With r2SCAN meta-GGA, we obtain for In2Ga3N5 (Imm2) a longitudinal wave speed cL in a polycrystal of 6.535 km s⁻¹, a shear sound speed (polycrystalline) of 3.572 km s⁻¹ and a θD^el of 505.2 K. Calculations on Ru (Pm-3n, no. 223) with PET-OMat-S (machine-learned potential) (remark: without LO-TO splitting) yield a highest-frequency Γ mode without LO–TO splitting of 306 cm-1. Calculations on SrCaNCl (P-3m1, no. 164) with HSE06 hybrid DFT (remark: doubtful) yield a directional harmonic mean hole mass ⟨1/mh*⟩⁻¹ of 4.124 mₑ. Calculations on nickel tungsten oxide (NiWO4) (P-1, no. 2) with r2SCAN meta-GGA (remark: not the ground state; doubtful: two programs disagree under PBEsol) yield a unit cell dimension a of 4.583 Å. With PET-OMat-S (machine-learned potential), we obtain for barium chromium nickel arsenide (BaCrNiAs2) (I-4m2, no. 119) (+2.4% isotropic strain within the (100) plane) a strain energy of 8.604 meV/atom and an average in-plane normal stress (+ tensile, − compressive) of 2.635 GPa. Calculations on palladium silver carbide (PdAgC2) (P6_3/mmc, no. 194) (in the unit cell of PdAgO2) with DFT-LDA yield a calculated energy band gap of 0.00 eV. Calculations on LaAgSeTe (R-3m) with DFT (PBEsol) (remark: without LO-TO splitting) yield a highest-frequency Γ mode without LO–TO splitting of 177 cm-1. In experiments on unstrained TiO (Fm-3m), the volume is 9.89 Å³/atom (diffraction). With AM05+U, we obtain for ε-TiO (-2.4% isotropic strain within the (10-10) plane) a volume per atom of 10.3 Å³ per atom. Calculations on CeTaSbO (P4/nmm, no. 129) with TM yield a calculated energy band gap of 0.00 eV. Calculations on KZnSH (R-3m) with DFT (PBEsol) yield an electron effective mass m* of 0.24 mₑ. Calculations on gallium sulfide (Ga2S3) (C2/m, no. 12) with rVV10 yield a lowest ω_opt(Γ) (< 0 if imaginary) of 32.63 cm-1. As measured, La2O3 (P-3m1) has a formation enthalpy of -1793.7 kJ/mol (A-type, 298 K). Calculations on hexagonal La2O3 (P-3m1) with HSE06 hybrid DFT (remark: doubtful: it includes the strain energy of another functional's geometry) yield a heat of formation of -3.59 eV/atom. Calculations on sodium barium phosphide (Na4BaP2) (R-3m, no. 166) with AM05 yield an electron effective mass m* of 0.12 mₑ. Calculations on CsRbAsBr5 (Imm2, no. 44) with r²SCAN+D3(BJ) (remark: doubtful) yield an electron effective mass m* of 0.67 mₑ. In the lab, unstrained V3Ir (Pm-3n) shows a volume of 13.70 Å³/atom (diffraction). With SevenNet-0 (machine-learned potential), we obtain for A15 V3Ir (Pm-3n) (+1.5% uniaxial strain along [001]) a volume per atom of 13.7 Å³ per atom. With PBEsol+D3(BJ), we obtain for CsLiSnBr4Cl2 (C2, no. 5) an electron effective mass m* of 0.79 mₑ.